First-principles data

CdI2 (R-3m, rhombohedral) / rVV10 / volume per atom 36.6 Å3/atom [expt.: CdI2 (P3m1): volume = 35.47 Å³/atom (diffraction)]
CaIn2Bi2 (P63/mmc, hexagonal) / r²SCAN / elastic constant C44 18.84 GPa / Poisson's ratio from the Hill-averaged bulk and shear moduli 0.268 / longitudinal sound speed in the polycrystalline material 3.083 km/s / aggregate shear-wave velocity VS 1.737 km/s / θD from the mean sound velocity 176.9 K
MnIrO4 (P2/m, monoclinic), -1% isotropic strain within the (100) plane / r²SCAN+rVV10 (remark: doubtful) / volume per atom 11.0 Å3/atom
Ti6O (P-31m, trigonal), [0001] axis strained by +2%, remaining dimensions unchanged / LDA / theoretical E_gap 0.00 eV
TiMnO4 (P21/c, monoclinic) / r²SCAN+rVV10 / net spin moment 0.00 μ_B/atom
Mg3HfIr8 (P3m1, trigonal) / r²SCAN (remark: doubtful: it includes the strain energy of another functional's geometry) / enthalpy of formation -0.46 eV/atom
AgMgInTe3 (Cm) / PBEsol / volume per atom 33.2 Å3/atom
PbHg4S5 (I-4m2, tetragonal) / PBEsol / theoretical E_gap 0.19 eV
Hg3Cu7 (C2/m), +3% uniaxial strain along [001] / r²SCAN / volume per atom 14.5 Å3/atom
Sc4SiSe2S (Pmmm, orthorhombic) / OFR2 (remark: doubtful: it includes the strain energy of another functional's geometry) / relative energy E_rel (reference: I4/mmm ordering) 15.14 meV atom⁻¹
Au5In2Sn2 (P-3m1), at 0.5 GPa / LDA (remark: doubtful) / DOS within ~0.2 eV of EF 0.334 states/eV per atom
MnCuCo4Sn2 (P4/mmm, tetragonal), +1.5% isotropic strain within the (001) plane / HISS (remark: doubtful: it relaxed to a cell whose proportions differ from the given one's by over 8%) / volume per atom 15.2 Å3/atom
LaZrNbO6 (P-31c, trigonal) / MS2 (remark: doubtful: it includes the strain energy of another functional's geometry) / enthalpy of formation -3.27 eV/atom
TiNiFe2Ir2Al2 (P-4m2, tetragonal) / mBEEF (remark: not the ground state) / net spin moment 0.58 μ_B/atom
Zr3Ru3GeSi2 (P-62m, hexagonal) / SevenNet-0 (machine-learned potential) / polycrystalline shear modulus in the Voigt-Reuss-Hill approximation 46.32 GPa / Hill Young's modulus EH 128.3 GPa / elastic constant C11 254.4 GPa / elastic constant C12 150.4 GPa / elastic constant C13 166.8 GPa / elastic constant C33 202.4 GPa
BaSrPbF6 (Imm2, orthorhombic), [100] axis strained uniaxially by -2% / r²SCAN / strain energy 1.856 meV atom⁻¹ / tension-positive uniaxial stress -1.451 GPa
Ru5Al6 (Immm) / PET-OMat-S (machine-learned potential) / bulk elastic modulus 167 GPa
Zr2Co2Cu (Immm, orthorhombic) / r²SCAN / length of lattice vector a 3.988 Å / b-axis length 5.153 Å / cell length c 7.416 Å / volumetric mass density 7.931 g/cc / avg. NN distance rNN 2.430 Å
SrCo3V4O12 (Im-3, cubic), at the lattice parameters of CaCo3V4O12 / HSE06 (remark: doubtful: the run may have ended in a false, metastable or unconverged electronic or spin state) / net spin moment 0.35 μ_B/atom
Ba2Pb4HfO8 (I4/mmm, tetragonal), under 6 GPa / r²SCAN / volume per atom 17.9 Å3/atom
KIBr2 (P63/mmc) / r²SCAN / theoretical lowest direct band-gap energy E_dir 2.062 eV
Zr2N2Te (Immm) / PBEsol / 193 nm extinction coefficient 1.618
AuBi3O6 (P2/m) / WC / theoretical E_gap 1.08 eV
KNaZn3O4 (Cm, monoclinic) / LDA (remark: doubtful: it includes the strain energy of another functional's geometry) / enthalpy of formation -1.82 eV/atom
Bi2SiN2O2 (P-3m1, trigonal), at the lattice parameters of Bi2CN2O2 / HSEsol / theoretical E_gap 1.15 eV
Sr2LuFeO6 (Fm-3m, cubic), +2% (001) biaxial strain, out-of-plane dimension fixed / TM (remark: not the ground state) / largest on-site spin moment 2.369 μB
Nb2Ni (Fmmm), Fmm2 order / r²SCAN+rVV10 / theoretical E_gap 0.00 eV
Na2CdBr4 (Cmmm, orthorhombic), [001] axis strained uniaxially by -1.5% / HSE06 / volume per atom 29.9 Å3/atom
YAlCu2O2Se2 (P4mm) / r²SCAN / DOS within ~0.2 eV of EF 0.051 states/eV per atom
LuSiO (R-3m, rhombohedral) / mBJ / energy at which optical absorption first reaches 10 per micrometre 2.582 eV / reflectance R at λ = 589 nm 28.57 % / refractive index at a wavelength of 589 nm 3.296 / 589 nm extinction coefficient 0.050 / refractive index at a wavelength of 193 nm 1.460 / 193 nm extinction coefficient 1.777
TaNbCo3Cu (R3m, rhombohedral) / LDA / enthalpy of formation -0.15 eV/atom
Au2AlBSe4 (I-4, tetragonal) / r²SCAN-L / volume per atom 21.9 Å3/atom